Compound; Space group; Case; lab value; Theory; Remark; Result
TaPt2S3Se3; Cm; -; -; mBEEF; -; average DOS within approximately ±0.4 eV of the Fermi level 0.415 states/eV per atom
BaSrAg4S4; #12; -; -; HSE; -; "mean separation ⟨d⟩ between strontium and its 6 closest neighbors 3.043 angstrom; mean separation ⟨d⟩ between barium and its 6 closest neighbors 3.096 angstrom"
Rb2Li2GeO4; #12; lattice parameters set to Rb2Li2PbO4 values; -; DD-RSH-CAM; -; theoretical band gap E_g 5.2 eV
Sn7Ge; #121; -; -; r²SCAN; -; V/N 27 A^3/atom
Pb2ZnSnTe4; #166; -; -; LDA; -; E_form -0.3 eV per atom
Zn2OS; #122; (100) biaxial strain, ε = -2.4%; -; BEEF-vdW; -; "E_strain 5.900 meV per atom; direction-averaged in-plane stress σ_ip (positive for tension) -2.462 GPa"
InB3N4; Pm; -; -; HSE; -; E_form -0.5 eV per atom
KTlS; #156; -; -; SCAN+rVV10; -; V/N 31 A^3/atom
Ti2C; #60; -; -; PBEsol+DMFT; -; "maximum long-time d-shell magnetic moment in the paramagnetic phase 0.088 μ_B; largest instantaneous d-electron local moment 1.581 μ_B; quasi-particle mass in units of the bare band mass 1.154"
Y2AgSn; #225; -; -; rev-vdW-DF2; without LO-TO splitting; maximum zone-center phonon frequency (no LO-TO splitting) 150 cm^-1
Mg3Cd2HgTe6; #156; -; -; LDA; -; V/N 33 A^3/atom
LaY2Al9; R-3m; -; -; r²SCAN; -; "basal-plane ρ_e-ph at 300 K 30.46 uOhm cm; phonon-induced electrical resistivity in the c direction at 300 K 40.66 uOhm cm; electron-phonon interaction constant lambda 0.355; mean free path l_e of conduction electrons at 300 K 6.810 nm"
CuSO4; #82; -; CuSO4 (Pnma): volume 11.36 Å³/atom (diffraction); vdW-DF-cx+U; -; V/N 13 A^3/atom
RbLi2Sb; Fm-3m; -; -; r²SCAN; -; E_form -0.6 eV per atom
ZrIrAgAl; #216; -; -; mBEEF; -; E_form -0.6 eV per atom
HfZr2C; #65; -; -; HSE; -; "average DOS within approximately ±0.2 eV of the Fermi level 0.411 states/eV per atom; average v_F 5.317 10⁵ m/s"
LaTaN2O; #26; -; LaTaN2O (alloy, Imma): band gap 2.0 eV (optical measurement); GGA-PBEsol; -; theoretical direct band gap 1.382 eV
PtAlPb; #216; -; -; HSE; -; bulk modulus B 107 GPa
Cs2KZrOH5; #107; +0.5% [100] uniaxial strain; -; MACE-MPA-0 (machine-learned potential); -; V/N 21 A^3/atom
Rb2NaInI4; #10; (100) biaxial strain, ε = +0.75%; -; TASK; -; theoretical direct band gap 4.492 eV
ZnHg3W2O8; #1; -; -; MACE-MPA-0+D3(BJ) (machine-learned potential); -; "arithmetic mean of the Voigt and Reuss shear moduli 18.43 GPa; E_VRH 48.49 GPa; highest Γ-point phonon frequency of the simulation cell 842.3 cm^-1; mixing energy relative to Zn2WO4 and Hg2WO4 in the C2/c structure -37.98 meV per atom; Hill-averaged Poisson ratio 0.316; longitudinal acoustic velocity (polycrystalline average) 2.828 km/s"
Fe2Co; Cmmm; -; -; GGA-PBEsol; -; net magnetic moment μ 2.3 μB per atom
Co2AgAl; P3m1; +2% uniaxial strain along [1-100]; -; SevenNet-l3i5 (machine-learned potential); without LO-TO splitting; maximum zone-center phonon frequency (no LO-TO splitting) 306 cm^-1
Sc3AlO; #194; -; -; MACE-MPA-0 (machine-learned potential); -; V/N 17 A^3/atom
HfSi3C4; #160; -; -; GGA-PBEsol; -; V/N 12 A^3/atom
FeIr3; #123; -; -; OFR2; -; V/N 14 A^3/atom
B2AsN; #115; (001) biaxial strain, ε = +1%; -; HSE; -; theoretical band gap E_g 0.7 eV
Cs3Rb5S4; #6; -; -; r²SCAN; -; E_form -1.2 eV per atom
CaVBr5Cl; #1; -; -; HSE; -; net magnetic moment μ 0.1 μB per atom
Ba3MgO; #221; (001) biaxial strain, ε = -1%; -; SCAN; -; "average DOS within approximately ±0.2 eV of the Fermi level 0.883 states/eV per atom; E_strain 0.107 meV per atom; direction-averaged in-plane stress σ_ip (positive for tension) -0.153 GPa"
TaMoW8; #2; -; -; GGA-PBEsol; -; softest optical mode frequency at q = 0 (negative if unstable) 131.7 cm^-1
HfMoV4; F-43m; -; -; WC; -; V/N 15 A^3/atom